Computed values

- Zr2AlSi2 (Immm), (100) surface, 3.9 Å film: HSE06 work function 4.6 eV
- TaWMoSi₆ (110) (I4mm, no. 107), 4.5 Å film: PBEsol work function 4.5 eV
- KClF2 (R-3m), Br substituting for Cl, 1 in 8: PBEsol substitutional energy -0.4 eV
- PbO₂ (001) (Pnma, no. 62), 5.6 Å film: AM05 (remark: doubtful: it includes the strain energy of another functional's geometry) surface energy per unit area 1.3 J m⁻²
- LaNi₉In₂ (100) (P4/mbm, no. 127), 4.1 Å film: r2SCAN+rVV10 work function 4.7 eV
- RuCoNi₂ (101̄0) (R3̄m, no. 166), 5.9 Å film: HSE06 net magnetic moment μ 1.3 μ_B/atom
- FeZn₂ (001) (I4₁/amd, no. 141), 10.9 Å film: r2SCAN work function 4.4 eV
- Ta4NbMo5 (P4/mmm), (110) surface, 9.0 Å film: r2SCAN work function 4.6 eV
- MgYHgTl (F4̄3m, no. 216), point defect Tl(Y) (q = 0), 32-atom cell: r2SCAN average outward breathing displacement of the defect's nearest neighbours 0.012 Å, max. displacement of host atoms 0.042 Å
- Fr₃OI (101̄0) (P6₃/mmc, no. 194), 14.1 Å film: HSE06 computed minimum direct band gap 2.360 eV
- Cs₂LiAgTiTe₄ (P2, no. 3): LDA (remark: doubtful: it includes the strain energy of another functional's geometry) alloy formation enthalpy from the C222 parent compounds Cs₂Li₂TiTe₄ and Cs₂Ag₂TiTe₄ 1.068 meV/atom
- zinc-blende InSb (F4̄3m, no. 216), point defect Zr(In), 1 in 16: r2SCAN+D3(BJ) (remark: doubtful) substitutional energy 0.9 eV
- YB₆ (Pm3̄m, no. 221), point defect Sb(Y), 1 in 8: r2SCAN DOS within ~0.4 eV of E_F 0.189 states/eV per atom
- Cs₂In₂As₂O (010) (C2/m, no. 12), 10.8 Å film: AM05 computed bandgap 0.9 eV
- GaAlNP (Pmc21), (110) surface, 9.1 Å film: r2SCAN+D3(BJ)-ATM electron affinity 3.7 eV
- ThIrSi₃ (100) (I4mm, no. 107), 6.4 Å film: TASK work function 3.8 eV
- Hf₃Mn₂Ag (P4/mmm, no. 123), point defect Zn(Ag), 1 in 4: vdW-DF2 substitutional energy 0.0 eV
- YbCoIn₅ (P4/mmm, no. 123), point defect V(In) (q = 0) (12-fold site), 28-atom cell, from the pure elements: PET-OMat-S (machine-learned potential) E_f 0.8 eV
- Sc₅IrIn₄ (P4/mmm, no. 123): HSE06 computed bandgap 0.0 eV
- Au₄Ag₃In₂ (001) (C2/m, no. 12), 8.4 Å film: HSEsol DOS within ~0.2 eV of E_F 0.328 states/eV per atom
- ScPt₃Al₂ (101̄0) (P6₃/mmc, no. 194), 7.4 Å film: LDA (remark: doubtful: it includes the strain energy of another functional's geometry) surface energy per unit area 2.3 J m⁻²
- MoRh₄ (110) (I4/m, no. 87), 8.5 Å film: HSE12 (remark: doubtful: it includes the strain energy of another functional's geometry) surface energy per unit area 2.7 J m⁻²
- Zr₃B₄ (Immm, no. 71), point defect Cᵢ (q = 0), 35-atom cell, B-rich: HSE06 (remark: doubtful: it includes the strain energy of another functional's geometry) E_f -0.3 eV
- KGaPo₂ (101) (I4/mcm, no. 140), 5.5 Å film: HISS computed minimum direct band gap 2.443 eV
- YNi2Ga (P63/mmc), neutral C interstitial, 32-atom cell: HSE06 DOS within ~0.4 eV of E_F 0.451 states/eV per atom
- InGaTe (P3m1), (11-20) surface, 10.4 Å film: LDA (remark: doubtful: it includes the strain energy of another functional's geometry) surface energy per unit area 0.5 J m⁻²
- MgV₂O₄ (I4₁/amd, no. 141): HSE06 largest atomic spin magnetic moment 1.804 Bohr magnetons [measured: ordered moment 0.7 μB (for V, neutron diffraction)]
- IrCu₃ (R3̄m, no. 166): PBEsol DOS within ~0.2 eV of E_F 0.567 states/eV per atom, VRH shear modulus G 87.67 GPa, polycrystalline Young's modulus (Hill) 231.5 GPa, single-crystal elastic constant C11 383.8 GPa, single-crystal elastic constant C12 161.7 GPa, single-crystal elastic constant C13 129.2 GPa
- VCo2Ga (Fm-3m), Ir substituting for Co, 12.5% Ir: PBEsol+DMFT largest long-lived d-shell local moment in the paramagnetic state 0.779 Bohr magnetons, largest instantaneous d-shell magnetic moment 1.836 Bohr magnetons
- CdGeN2 (Pna21), (010) surface, 13.7 Å film: r2SCAN surface energy per unit area 1.6 J m⁻²
- Mg₃Sc₂SiO₈ (Cm, no. 8), point defect Mg(Sc) (q = 0) (site 1 of 2), 28-atom cell, from the pure elements: r2SCAN E_f 5.2 eV
- Au₂In (Cmc2₁, no. 36): PBEsol computed bandgap 0.0 eV